Calculated properties

Pd-covered Ir(111) at a strain of −0.8% by VASP (RPBE) => d-band centre -2.05 eV, lowest exchange energy with the second layer 0.57 eV, height of OH above the scaling line 0.06 eV, overpotential of oxygen reduction 0.674 V
trigonal KLa2PTe2 [P-3m1] by r2SCAN+rVV10 => volume 34.2 Å³/atom
cubic diiridium phosphide (Ir2P) [Fm-3m] by r²SCAN => net moment 0.00 μB/atom
monoclinic PbInF7 (lead indium fluoride) [P21], (001) surface plane by r2SCAN+rVV10 => semilocal ionisation energy 11.28 eV, semilocal electron affinity 8.62 eV
anti-ThCr2Si2-type La2BiO2(103) by r²SCAN => work function 2.81 eV
hexagonal Zr2Os3Ir intermetallic [P63/mmc] by r²SCAN => net moment 0.00 μB/atom
hexagonal LaCuSi (lanthanum copper silicide) [P63/mmc] by GGA-PBEsol => energy of formation -0.62 eV/atom
monoclinic TlAsSe2 [P21] by HSE06 => calculated least direct gap 1.82 eV
Mg–V_O pair (threefold O site) in HfO2 at Δμ(O) = −4.5 eV by VASP (HSE06 single points, Freysoldt) (remark: Fermi level 2 eV below the conduction edge) => formation energy 2.05 eV
rhombohedral La2PaPO4 [R-3m] by r²SCAN => calculated least direct gap 1.01 eV
Pt2Si [I4/mmm], (213) surface by r²SCAN => work function 5.17 eV; vs expt.: Pt2Si (I4/mmm): work function 5.17 eV (photoemission in ultrahigh vacuum)
monoclinic KAl2SbO6 [C2/m] by r²SCAN => energy of formation -2.49 eV/atom
HfN/(AlN)_14/GaN stack (ε = −1.8%, In in channel plane 4) by GGA-PBEsol (remark: planes in order from the GaN) => mean barrier height 1.33 eV, least buckling of a nitride plane 0.58 Å, depth of the electron gas 7.60 Å, subband splitting 1.07 eV
B-Ta2O5 [C2/c] by r²SCAN => volume 12.0 Å³/atom; vs expt.: Ta2O5 (Pmmm): volume 12.73 Å³/atom (diffraction)
Si: silicon with 3 C and 2 N added, structure fa69e3 by our DFT code (PBEsol) => energy from the start -4.18 eV
tetragonal NbRh4 intermetallic [I4/m] by GGA-PBE => net moment 0.00 μB/atom
cubic NiRuP (nickel ruthenium phosphide) [F-43m] by r²SCAN => net moment 0.00 μB/atom
orthorhombic HfIrSi (hafnium iridium silicide) [Pnma] by r²SCAN => density 14.07 g/cm³, energy above competing phases -116 meV/atom, cohesive energy 7.21 eV/atom, states at Fermi level 0.58 per eV per atom
LiMgBO3 [C2/c] by r²SCAN => volume 9.4 Å³/atom
KLiZnO2 [C2/m] by HSE06+D3 => energy of formation -1.64 eV/atom
tetragonal LaPt2Ge2(100) by RPBE => adsorption energy of C by RPBE 2.84 eV, adsorption energy of CH3 by RPBE 0.92 eV, adsorption energy of C less that of CH3 by RPBE 1.92 eV
(111) surface of copper strained by −1.5% and held at 250 °C under a pressure of 100 Pa by VASP (RPBE) => lowest exchange energy with the second layer 0.00 eV, barrier of O + H 1.03 eV, log10 of the cleaning time in seconds -0.12
Na2B3N3S [P321], (0001) surface by HSE06, with the vacuum from r2SCAN+rVV10 => ionisation energy by HSE06 3.95 eV, electron affinity by HSE06 0.77 eV
alpha-cadmium chromate by r²SCAN => energy of formation -1.71 eV/atom